Computed values

Li9Al13Cr6O30 (space group #2) | r2SCAN+U | largest atomic moment: 2.95 μB | magnetisation: 0.00 T | size of the spin polarisation at Fermi level: 0.00 % | lead of parallel spins over the best other order: -290 meV per magnetic atom
Mn6IrAl (space group #38) | r2SCAN | largest atomic moment: 3.72 μB | magnetisation: 0.77 T | size of the spin polarisation at Fermi level: 27 % | lead of parallel spins over the best other order: -174 meV per magnetic atom
Gd4Mo4O11 (space group #55) | r2SCAN+U | largest atomic moment: 6.86 μB | magnetisation: 0.00 T
TaSi2N4 (space group #194) | r2SCAN | largest atomic moment: 0.28 μB | magnetisation: 0.00 T | lead of parallel spins over the best other order: -46 meV per magnetic atom
Ti3W6Co (space group #123) | r2SCAN (remark: the magnetic order is undecided) | largest atomic moment: 1.31 μB | magnetisation: 0.03 T | size of the spin polarisation at Fermi level: 7 % | lead of parallel spins over the best other order: 0.0 meV per magnetic atom
YBiCo2Se5 (space group #6) | r2SCAN+rVV10 | largest atomic moment: 2.28 μB | magnetisation: 0.00 T | lead of parallel spins over the best other order: -141 meV per magnetic atom
MnIrAl (space group I4/mmm) | r2SCAN | largest atomic moment: 3.78 μB | magnetisation: 0.00 T | size of the spin polarisation at Fermi level: 0.00 % | lead of parallel spins over the best other order: -199.5 meV per magnetic atom
FeSnAs (space group #164) | r2SCAN+rVV10 | largest atomic moment: 2.80 μB | size of the spin polarisation at Fermi level: 18 %
BaLa2MnO6 (space group P21) | r2SCAN+U | largest atomic moment: 2.59 μB | magnetisation: 0.00 T | lead of parallel spins over the best other order: -1 meV per magnetic atom
Cs3FeI3Br2F (space group P1) | r2SCAN+U (remark: the magnetic order is undecided) | largest atomic moment: 3.25 μB | magnetisation: 0.10 T | lead of parallel spins over the best other order: 0.0 meV per magnetic atom
MoMn3AlAs4 (space group #8) | r2SCAN+rVV10 (remark: the magnetic order is undecided) | largest atomic moment: 3.97 μB | magnetisation: 0.73 T | size of the spin polarisation at Fermi level: 14 % | lead of parallel spins over the best other order: -1 meV per magnetic atom
vanadium(IV) oxide (space group #87) | r2SCAN+U | largest atomic moment: 0.74 μB | magnetisation: 0.00 T | lead of parallel spins over the best other order: -15.6 meV per magnetic atom
K2SrTc2O5F2 (space group P21/m) | r2SCAN | largest atomic moment: 1.26 μB | magnetisation: 0.00 T | lead of parallel spins over the best other order: -238 meV per magnetic atom
NbVCo (space group Imma) | r2SCAN | largest atomic moment: 0.79 μB | magnetisation: 0.00 T | size of the spin polarisation at Fermi level: 0.00 % | lead of parallel spins over the best other order: -6 meV per magnetic atom
Ti2V3P5 (space group Cmcm) | r2SCAN+rVV10 | largest atomic moment: 1.23 μB
VCu2Bi (space group P21/c) | r2SCAN+rVV10 | largest atomic moment: 1.05 μB | magnetisation: 0.00 T | size of the spin polarisation at Fermi level: 0.00 % | lead of parallel spins over the best other order: -31 meV per magnetic atom
MnTh2N3 (space group #71) | r2SCAN | largest atomic moment: 2.39 μB | magnetisation: 0.00 T | size of the spin polarisation at Fermi level: 0.00 % | lead of parallel spins over the best other order: -75 meV per magnetic atom
Zn3VO5 (space group #4) | r2SCAN+U (remark: the magnetic order is undecided) | largest atomic moment: 1.57 μB | magnetisation: 0.12 T | lead of parallel spins over the best other order: 0.0 meV per magnetic atom
Ba10Mo10O29 (space group P4/m) | r2SCAN | largest atomic moment: 1.00 μB | magnetisation: 0.00 T | size of the spin polarisation at Fermi level: 0.00 %
Zn2MnSnO6 (space group #166) | r2SCAN+U+rVV10 (remark: the magnetic order is undecided) | largest atomic moment: 3.33 μB | magnetisation: 0.34 T | size of the spin polarisation at Fermi level: 58 % | lead of parallel spins over the best other order: 2 meV per magnetic atom
CoFeVO5 (space group Cmc21) | r2SCAN+U | largest atomic moment: 3.93 μB | magnetisation: 0.00 T | lead of parallel spins over the best other order: -65 meV per magnetic atom
Fe2GaCrO6 (space group #146) | r2SCAN+U | largest atomic moment: 3.94 μB | magnetisation: 0.35 T | lead of parallel spins over the best other order: -146 meV per magnetic atom
chromium(III) vanadate-III | r2SCAN+U | largest atomic moment: 2.38 μB | magnetisation: 0.00 T | lead of parallel spins over the best other order: -8 meV per magnetic atom [observed: ordered moment = 2.1 μB (powder, for Cr, 4.2 K, low-resolution neutron diffraction)]
Co2Mo5N8 (space group #13) | r2SCAN | largest atomic moment: 2.26 μB | magnetisation: 0.00 T | size of the spin polarisation at Fermi level: 0.00 % | lead of parallel spins over the best other order: -67 meV per magnetic atom
Na2CaMoO4 (space group Pmn21) | r2SCAN | largest atomic moment: 0.93 μB | magnetisation: 0.00 T | lead of parallel spins over the best other order: -40 meV per magnetic atom
MnBr2 (space group P-3) | r2SCAN+U+rVV10 | largest atomic moment: 4.55 μB | magnetisation: 0.52 T | lead of parallel spins over the best other order: -13 meV per magnetic atom [observed: MnBr2 (CdI2 type, P-3m1): ordered moment = 5 μB (for Mn)]
CoFeInO4 (space group #160) | r2SCAN+U | largest atomic moment: 3.82 μB | magnetisation: 0.00 T | lead of parallel spins over the best other order: -120 meV per magnetic atom
YCrNbO6 (space group P2/c) | r2SCAN+U (remark: the magnetic order is undecided) | largest atomic moment: 2.12 μB | magnetisation: 0.23 T | size of the spin polarisation at Fermi level: 100 % | lead of parallel spins over the best other order: 0.0 meV per magnetic atom
YMn2P2 (space group #139) | r2SCAN+rVV10 (remark: the magnetic order is undecided) | largest atomic moment: 2.77 μB | magnetisation: 0.00 T | size of the spin polarisation at Fermi level: 0.00 % | lead of parallel spins over the best other order: -3 meV per magnetic atom
CuZnV2O6 (space group C2/m) | r2SCAN+U | largest atomic moment: 0.49 μB | magnetisation: 0.00 T | size of the spin polarisation at Fermi level: 0.00 %
MnThN3 (space group #221) | r2SCAN (remark: the magnetic order is undecided) | largest atomic moment: 2.12 μB | magnetisation: 0.00 T | size of the spin polarisation at Fermi level: 0.00 % | lead of parallel spins over the best other order: -139 meV per magnetic atom
RuV2O5 (space group #13) | r2SCAN+U | largest atomic moment: 1.46 μB | magnetisation: 0.42 T | lead of parallel spins over the best other order: 5 meV per magnetic atom